Computed values

Within DFT (PBEsol), YFeNiPt₃ intermetallic (P6̄m2) is found to have a volume of 16 Å³ per atom. Within PW91, the (11-20) surface of MoP (P-6m2) (9.7 Å film) is found to have a calculated band gap of 0.0 eV. Experimentally, bulk MoP (P-6m2) has a band gap of 0 eV (a metal, no gap). Within MACE-MPA-0 (machine-learned potential), a (100)-oriented surface of HfGeO₄ (hafnium germanate) (Cmmm) (slab thickness = 12.9 Å) is found to have a surface energy of 0.7 J/m². A two-dimensional structure of 2H-tin disulfide (P3̄m1) (4 monolayers) was studied in PBE0@PBE, where its electron affinity equals 4.7 eV. In experiments on SnS2 (P-3m1), the electron affinity is 4.16 eV (single crystal, 300 K, slight surface contamination, possible band bending, XPS and IPES). Within SevenNet-l3i5 (machine-learned potential), a neutral Se antisite on the Te site (next to 3 W) in NbWSe₂Te₂ (P3m1) (24-atom supercell, elemental reference states) (remark: doubtful: it includes the strain energy of another functional's geometry) is found to have a formation energy of -0.6 eV. Within DFT (PBEsol), ScInN₂ (scandium indium nitride) (P6̄m2) is found to have a lattice constant a of 3.723 Å and a lattice constant c of 4.646 Å. Within PET-OMat-S (machine-learned potential), a substitutional B impurity at the Ga site in GaAl₃N₄ (gallium aluminum nitride) (P3m1) (1 out of 4) is found to have a substitution energy of 0.2 eV. Within DFT (PBEsol), a substitutional Cu impurity at the Zn site in ZnSiP₂ (zinc silicon phosphide) (P3m1) (11.1% Cu doping) (remark: doubtful: the k-mesh, or the interpolation on it, may be too coarse) is found to have a density of states within about 0.4 eV of the Fermi level of 0.215 states/eV per atom. Within DFT (PBE), Y2Si3N4O3 (P-421m) (remark: doubtful: it includes the strain energy of another functional's geometry) is found to have a formation energy of -2.0 eV per atom. Within HSE06@PBE, a neutral N vacancy (next to 1 Ge and 2 Si) in GeSi5N8 (I-4) (28-atom cell) is found to have a calculated widest gap near the Fermi level of 1.725 eV, a calculated gap between filled and empty levels of 1.024 eV, a net spin moment of the cell of 1 μB and a largest spin moment on one atom of 0.165 μB. Within DFT (PBEsol), the (001) surface of GaTa4Se8 (F-43m) (5.2 Å film) is found to have a mean distance to the nearest neighbour of 2.517 Å, a distance between the film's outermost nuclei of 3.436 Å and a shortest distance between two atoms of 2.458 Å. The (10-10) surface of CrPtTe4 (P-3m1) (10.3 Å film) was studied in DFT (PBEsol), where its density of states within about 0.2 eV of the Fermi level equals 0.553 states/eV per atom, its spin polarisation near the Fermi level equals 21.16 % and its largest spin moment on one atom equals 2.748 μB. A neutral N vacancy (site 1 of 6) in In₅AlN₆ (indium aluminum nitride) (P3m1) (supercell of 36 atoms) was studied in DFT (PBE), where its mean outward shift of the defect site's first shell of neighbours equals -0.069 Å and its largest shift of a host atom equals 0.107 Å. Within PBEsol+D3(BJ), a (112̄0)-oriented surface of β-potassium bismuth sulfide (slab thickness = 10.4 Å) is found to have an electron affinity of 3.2 eV. A (100)-oriented surface of BaMgSi (barium magnesium silicide) (P4/nmm) (slab thickness = 4.6 Å) was studied in r2SCAN meta-GGA, where its calculated band gap equals 0.5 eV. Within HSE06 hybrid DFT, the (11-20) surface of Ga2AlN3 (P3m1) (6.4 Å film) is found to have an ionization potential of 6.5 eV. Within PET-OMAD-S (machine-learned potential), Sn₃SiGe₂ (Imm2) is found to have a formation energy of 0.1 eV per atom. The (11-20) surface of InBP2 (R3m) (5.4 Å film) was studied in DFT (PBEsol), where its ionization potential equals 4.3 eV. Within revPBE, a (112̄0)-oriented surface of BaCd₂SbBi (P3m1) (slab thickness = 9.9 Å) (remark: doubtful: it includes the strain energy of another functional's geometry) is found to have a surface energy of 0.3 J/m². ScInO₃ (scandium indium oxide) (R32) was studied in DFT (PBE), where its lattice constant a equals 5.457 Å and its lattice constant c equals 14.65 Å. Within WC, GeSnSi4N8 (Pm) is found to have a hole mass (harmonic mean over directions) of 1.353 m_e. Within r2SCAN meta-GGA, InGa2AlSb3As (Cm) is found to have a volume of 29 Å³ per atom. Within DFT-LDA, a (110)-oriented surface of MnNi₂Al intermetallic (Fm3̄m) (slab thickness = 4.0 Å) is found to have a density of states within about 0.2 eV of the Fermi level of 0.717 states/eV per atom, a spin polarisation near the Fermi level of -9.27 % and a largest spin moment on one atom of 3.731 μB. Within HSE06@PBE, a (010)-oriented surface of GaAlAsP (Cm) (slab thickness = 17.7 Å) is found to have an electron affinity of 4.0 eV. Within SevenNet-0 (machine-learned potential), VNbO₄ (vanadium niobium oxide) (P2₁/c) is found to have a volume of 12 Å³ per atom. Within RPBE, a (110)-oriented surface of Heusler MnNi₂Sb (slab thickness = 8.4 Å) is found to have a work function of 4.0 eV. Within PET-OMat-S (machine-learned potential), Sb₄Se₃Te₃ (C2/m) is found to have a bulk modulus of 14 GPa. A (001)-oriented surface of YSc₄N₅ (yttrium scandium nitride) (I4/m) (slab thickness = 4.6 Å) was studied in DFT (PBE), where its ionization potential equals 3.2 eV. Within DFT (PBEsol), a (110)-oriented surface of Pb₂SSe (P4/mmm) (slab thickness = 9.0 Å) is found to have an ionization potential of 4.4 eV. Within DFT (PBE), a substitutional Mg impurity at the In site in InAl₂GaO₆ (indium aluminum gallium oxide) (R3) (1 out of 4) (remark: doubtful: the moment doesn't fit the electron count, so bands are partly filled on this k-mesh) is found to have a calculated widest gap near the Fermi level of 3.175 eV and a calculated gap between filled and empty levels of 0.000 eV. Within DFT (PBEsol), a neutral Zn vacancy in HgZnTe₂ (mercury zinc telluride) (R3m) (biaxial ε∥ = +2.4% in (0001) ({111} in cubic indices), 28 atoms/cell) is found to have a net spin moment of the cell of 0.034 μB and a largest spin moment on one atom of 0.003 μB. Within DFT (PBEsol), a (101)-oriented surface of theta-Al₂Cu (slab thickness = 7.5 Å) is found to have a work function of 4.5 eV.